Computed values

According to DFT-PBEsol, CdN6 (space group C2) (at 10 GPa) has a lowest optical phonon at the zone centre (negative if imaginary) of 36.09 cm⁻¹, a mean electronic relative permittivity of 4.778 and a long-wavelength refractive index (mean over directions) of 2.186.
At the HSE06+D3(BJ) level, Fe2Ta2TeSe5 (space group Pm) (remark: not the ground state) shows a theoretical band gap of 0.0 eV.
At the r²SCAN+SOC level, V6PtNi (space group Pm-3) shows a density of states within about 0.2 eV of the Fermi level of 1.286 states/eV per atom.
At the DFT-PBEsol level, ordered Cd0.25Zn0.75S (space group P-4m2) shows a lowest optical phonon at the zone centre (negative if imaginary) of 55.34 cm⁻¹, a mean electronic relative permittivity of 6.201, a long-wavelength refractive index (mean over directions) of 2.490 and a birefringence (extraordinary less ordinary index) of 0.014.
At the optB88-vdW level, ordered Sn0.5Ge0.2Si0.3 (space group R3m) (remark: doubtful: it includes the strain energy of another functional's geometry) shows an energy of formation of 0.2 eV/atom.
At the SOGGA level, TiSnO4 (space group Cmmm) shows a volume of 11 Å³/atom.
According to AM05, Tl2PbICl3 (space group Cm) has an energy of formation of -0.9 eV/atom.
At the DFT (r2SCAN) level, ordered MgSe0.8Te0.2 (space group R3m) shows a theoretical smallest direct gap of 2.166 eV.
According to hybrid DFT (HSE06), CdSiF6 (space group R-3) has a theoretical band gap of 7.4 eV.
Experimentally, V2AlC (P63/mmc) has a formation enthalpy of -188 kJ/mol (give or take 0.037, at 298 K, from a reaction's equilibrium temperature). At the r²SCAN+rVV10 level, 211 MAX phase V2AlC shows an energy of formation of -0.6 eV/atom.
According to hybrid DFT (HSE06), Cd3Pt4Cu (space group I4/mmm) has a theoretical band gap of 0.0 eV.
According to MACE-MPA-0 (machine-learned potential), CaHf2Pt3 (space group P4/mmm) has an elastic constant C44 of 33.81 GPa, a Poisson's ratio (Hill average) of 0.333, a longitudinal speed of sound in a polycrystal of 3.479 km/s, a transverse speed of sound in a polycrystal of 1.740 km/s and an elastic Debye temperature of 214.2 K.
At the TPSS level, PbSi3CGe3 (space group Amm2) (+2.25% biaxial strain in the (010) plane) shows a theoretical band gap of 0.0 eV.
According to PET-OMat-S+D3(BJ) (machine-learned potential), Sr3SeO6 (space group R-3) has a bulk modulus of 109 GPa.
At the DFT-PBEsol level, MoPt3 (space group P4/mmm) (remark: doubtful) shows a resistivity from phonons at 300 K (in the basal plane) of 7.133 μΩ cm, a resistivity from phonons at 300 K (along c) of 16.57 μΩ cm, an electron-phonon coupling constant λ of 0.370 and an electrons' mean free path at 300 K of 8.957 nm.
At the hybrid DFT (HSE06) level, MgRuPb2O6 (space group C2/m) shows a net moment of 0.2 μB/atom.
According to DFT-PBEsol, Cd2Mg5Se7 (space group R3m) has a mean electron mass of 0.15 m_e.
At the DFT-PBEsol level, VMoSi4 (space group C2/m) shows a lowest optical phonon at the zone centre (negative if imaginary) of 229.7 cm⁻¹, an electron-phonon coupling constant λ of 0.201 and an electrons' mean free path at 300 K of 10.67 nm.
According to r²SCAN+rVV10, ordered Hf0.2Ti0.8Se2 (space group P-3m1) has a density of states within about 0.4 eV of the Fermi level of 0.274 states/eV per atom.
At the r²SCAN+D3(BJ) level, TiSnSe4 (space group C2/m) shows an energy of formation of -0.8 eV/atom.
According to DFT (r2SCAN), ordered Zr0.5Ti0.5Si (space group Amm2) has a volume of 16 Å³/atom.
At the optB88-vdW level, MnP-type PdSi (space group Pnma) (-3% biaxial strain in the (001) plane) shows a density of states within about 0.2 eV of the Fermi level of 0.293 states/eV per atom, an energy relative to the unstrained cell of 16.23 meV/atom and a mean in-plane stress, positive in tension of -5.789 GPa.
According to DFT-PBEsol, ordered In0.25Ga0.75N (space group Pmm2) (at 16 GPa) has a volume of 11 Å³/atom.
At the DFT-PBEsol level, Ba2HgO2Cl2 (space group C2/m) shows a volume of 24 Å³/atom.